First-principles data

When Rb₄NaAgLi₂Te₄ (I4̄2m, no. 121) is calculated with DFT-r2SCAN, the volume is 34.0 Å³/atom.

As measured, Gd2CuO4 (I4/mmm) has a volume of 12.85 Å³/atom (diffraction). When gadolinium cuprate (Gd₂CuO₄) (I4/mmm, no. 139) is calculated with DFT-PBEsol, the volume is 12.5 Å³/atom.

We ran r2SCAN+SOC on SrPdZnGe₂ (I4̄m2, no. 119) and found that its volume is 19.8 Å³/atom.

We ran DFT-r2SCAN on AgZnGaSe₃ (P1, no. 1) and found that its volume is 24.2 Å³/atom.

When Pd₄TeSe₃I₈ (Cm, no. 8) is calculated with rev-vdW-DF2, the volume is 28.9 Å³/atom.

When Ba3Au3In6SiGe2 (Fmm2) is calculated with DFT-r2SCAN, the volume is 25.7 Å³/atom.

When BaMgO₂ (Pnma, no. 62) is calculated with SevenNet-0 (machine-learned potential), the volume is 16.4 Å³/atom.

We ran MACE-MPA-0+D3(BJ) (machine-learned potential) on half-Heusler ScRhTe and found that its volume is 20.1 Å³/atom.

We ran MACE-MPA-0 (machine-learned potential) on BaSrSn₃O₈ (Cm, no. 8) and found that its volume is 16.1 Å³/atom.

We ran DFT-r2SCAN on La₂Cu₃CdSn₄ (P4̄m2, no. 115) and found that its volume is 22.6 Å³/atom.

We ran DFT-r2SCAN on Pt₃Cu₂ (R3̄m, no. 166) and found that its volume is 14.0 Å³/atom.

When Rb₂ZrBrCl₅ (I4mm, no. 107) is calculated with DFT-HSE06, the volume is 31.9 Å³/atom.

When chalcopyrite BeSiP₂ is calculated with r2SCAN+D4, the volume is 16.5 Å³/atom.

We ran DFT-r2SCAN on Ti4CdAg (Pmmn) and found that its volume is 17.6 Å³/atom.

When FeTaNbS6 (P1) is calculated with r2SCAN+D3(BJ), the volume is 18.2 Å³/atom.

We ran MS-PBEl on TaNbB2 (P4/mmm) and found that its volume is 12.1 Å³/atom.

We ran r2SCAN+SOC on BaAgSn (P4/nmm, no. 129) and found that its volume is 31.7 Å³/atom.

We ran DFT-PBEsol on InCuGa2O4 (P-6m2) and found that its volume is 11.8 Å³/atom.

We ran SevenNet-0 (machine-learned potential) on Rb₂PdO₂ (Cmc2₁, no. 36) and found that its volume is 19.6 Å³/atom.

When HfZr3Se8 (R-3m) is calculated with HSE06+D3(BJ), the volume is 24.4 Å³/atom.

In the lab, ZnS (P63mc) shows a volume of 19.81 Å³/atom (diffraction). We ran PET-OMAD-S (machine-learned potential) on wurtzite ZnS (P63mc) and found that its volume is 19.2 Å³/atom.

When Y₂ZnSi (C2/m, no. 12) is calculated with PET-OMat-S (machine-learned potential), the volume is 22.0 Å³/atom.

We ran rVV10 on Mg2MnBr6 (P-31m) and found that its volume is 26.9 Å³/atom.

When CsRb₂Ag₃BiSb (R3m, no. 160) is calculated with DFT-r2SCAN, the volume is 35.5 Å³/atom.